DFT results

tetragonal ordered Ba1.5Sr0.5NiSbO6 [P-4m2] by CHGNet 0.3.0 (machine-learned potential) -> volume 13.8 Å3/atom
hexagonal CoNi3 [P-6m2], +1.5% (0001) biaxial strain, out-of-plane dimension fixed by HSE06 -> near-EF spin polarization -54.09 %, largest local spin magnetic moment μ_spin 2.161 μ_B [experiment: unstrained CoNi3 (alloy, Fm-3m): ordered moment 1.9 μB (for Co, neutron diffuse scattering)]